First-principles data

Compound & Space group & Case & Theory & Remark & Result & expt. \\
\hline
Ti5TaAl2C4 & P3m1 & zinc at the aluminum position (Zn_Al) (next to 6 Al, 3 Ta and 3 Ti), with 25% zinc & PW91 & - & density of states within about 0.4 eV of the Fermi level 0.349 states/eV per atom & - \\
LuZrPtAu3 & Cm & - & r2SCAN & doubtful: it includes the strain energy of another functional's geometry & energy of mixing from LuZrAu4 and LuZrPt4 in the C2/m structure -71.66 meV/atom & - \\
In3AsSb2 & Imm2 & (010) surface, 6.9 Å film & r2SCAN & - & ionization energy 4.97 eV & - \\
NbMo & Cmmm & (010) facet, d_slab = 18.4 Å & AM05 & - & work function 4.46 eV & - \\
cryolite-type Na3ScCl6 & - & (010) facet, d_slab = 10.8 Å & RPBE & doubtful: it includes the strain energy of another functional's geometry & surface energy 0.24 J/m2 & - \\
FeB-type LaSi & Pnma & (001) surface, 11.9 Å film & LDA & - & density of states within about 0.2 eV of the Fermi level 0.929 states/eV per atom & - \\
Ti2AlC MAX phase & P63/mmc & (11-20) surface, 7.6 Å film & PBEsol & - & work function 3.23 eV & - \\
Li3Ga2AlO6 & C2/m & (100) facet, d_slab = 12.9 Å & HSE06@PBE & - & ionization energy 6.49 eV & - \\
La4Ti3O12 & R-3 & hafnium at the lanthanum position (Hf_La) (6-fold site), 1 out of 8 & PBEsol & - & computed widest gap near the Fermi level 2.595 eV; computed gap between filled and empty levels 0.000 eV & undoped La4Ti3O12 (R-3): band gap 3.95 eV (powder, diffuse reflectance onset) \\
ordered GaP0.5Sb0.5 & R3m & (11-20) facet, d_slab = 6.2 Å & PET-OMAD-S (machine-learned potential) & - & surface energy 0.58 J/m2 & - \\
MoSeTe & Pm & Sb substituting for Mo (next to 2 Mo, 2 Se and 4 Te), 12.5% Sb & PBE+D3(BJ) & - & density of states within about 0.4 eV of the Fermi level 0.417 states/eV per atom & - \\
Sn4As3 & R-3m & neutral vacancy on the tin sublattice (V_Sn) (6-fold site), supercell size: 28 atoms & LDA & - & density of states within about 0.4 eV of the Fermi level 0.355 states/eV per atom & - \\
ordered PdSe0.75S1.25 & R3 & - & PET-OMat-S (machine-learned potential) & - & elastic Debye temperature 176.5 K & - \\
SnGeSSe & Pm & indium at the germanium position (In_Ge) (next to 3 S), 1 out of 8 & r2SCAN+rVV10 & - & substitution energy -0.29 eV & - \\
TiNbN2 & I4_1/amd & (001) facet, d_slab = 8.6 Å & LDA & doubtful: it includes the strain energy of another functional's geometry & surface energy 1.84 J/m2 & - \\
TiTaAl2 & C2/m & neutral vacancy on the aluminum sublattice (V_Al) (next to 4 Al, 5 Ta and 3 Ti), pure-element reservoirs, 36-atom supercell & PET-OMat-S (machine-learned potential) & - & defect formation energy 2.63 eV & - \\
CoTi & Pm-3m & (110) facet, d_slab = 16.6 Å & PBEsol & - & surface energy 1.97 J/m2 & - \\
Au2Ag3Pd3In2 & Pm & - & LAK & doubtful: it includes the strain energy of another functional's geometry & energy of mixing from AuAg3In and AuPd3In in the R3m structure -33.20 meV/atom & - \\
zinc-blende GaAs & F-43m & (110) facet, d_slab = 10.1 Å & HSE06@PBE & - & computed smallest direct gap 1.745 eV & bulk GaAs (zincblende, F-43m): band gap 1.43 eV \\
ThPtPb & P-62m & - & PBEsol & - & density of states within about 0.4 eV of the Fermi level 0.732 states/eV per atom & - \\
Hf2S2SeTe & Pm & free-standing 2D crystal, 1-layer slab & rev-vdW-DF2 & - & work function 5.06 eV & - \\
beta-InGaO3 & - & (100) facet, d_slab = 12.7 Å & PBE+D3(BJ) & - & ionization energy 6.76 eV & - \\
CrTaO4 & Cmmm & niobium at the tantalum position (Nb_Ta), 1 out of 4 & PBEsol & - & lattice constant a 6.451 Å; lattice constant b 6.553 Å; lattice constant c 3.037 Å; mean distance from the doped site to its 6 nearest neighbours 1.992 Å; change in volume per atom -0.205 % & - \\
MgSiO3 & P-1 & Cu substituting for Mg, 1 in 6 & PBE & - & lattice constant a 2.900 Å; lattice constant b 5.587 Å; lattice constant c 6.768 Å; mean distance from the doped site to its 6 nearest neighbours 2.144 Å; change in volume per atom 2.311 % & - \\